Calculations on Cd$_{6}$Se$_{5}$Te in #8 ((100) biaxial strain, ε = -0.8%) with bond-order (force field) yield an atomic volume of 28.3 Å3/atom. Calculations on 4H-ZnS in P63mc (started as P63mc (form 1)) with Stillinger-Weber (force field) yield an atomic volume of 19.7 Å3/atom. As measured, ZnS (P63mc) has a volume of 19.81 Å³/atom (4-layer polytype, diffraction). Calculations on diamond-cubic Ge in #227 with GFN1-xTB (tight binding) yield an atomic volume of 24.4 Å3/atom. Experimentally, it has a volume of 22.63 Å³/atom (diffraction). With GGA-PBE, we obtain for SnGeSi6 in Amm2 (+1.6% uniaxial strain along [010]) an atomic volume of 22.8 Å3/atom. Calculations on CsKCl$_{2}$ in #166 ((0001) biaxial strain, ε = +1%) with GGA-PBEsol yield an atomic volume of 35.8 Å3/atom. With MACE-MPA-0 (machine-learned potential), we obtain for Fe2CoNiB4 in Pm an atomic volume of 7.8 Å3/atom. Calculations on Mg$_{3}$Zn$_{5}$O$_{8}$ in #6 with SevenNet-0 (machine-learned potential) yield an atomic volume of 12.3 Å3/atom. With EAM (force field), we obtain for Mg$_{3}$Cu$_{5}$ in #21 (+2% uniaxial deformation along [001]) (remark: doubtful: it relaxed to a cell whose proportions differ from the given one's by over 8%) an atomic volume of 16.1 Å3/atom. With PET-MAD-S 1.6+D3(BJ) (machine-learned potential), we obtain for In$_{2}$Al$_{3}$N$_{5}$ in #160 ((0001) biaxial strain, ε = +1%) an atomic volume of 12.5 Å3/atom. With PET-MAD-S 1.6 (machine-learned potential), we obtain for Na$_{5}$LiSe$_{6}$ in #189 (+0.8% uniaxial deformation along [001]) an atomic volume of 25.2 Å3/atom. With r²SCAN, we obtain for Ti$_{2}$ZrMoC$_{4}$ in #10 an atomic volume of 10.9 Å3/atom. With GGA-PBEsol, we obtain for Zn$_{2}$InAlO$_{5}$ in #194 an atomic volume of 11.4 Å3/atom.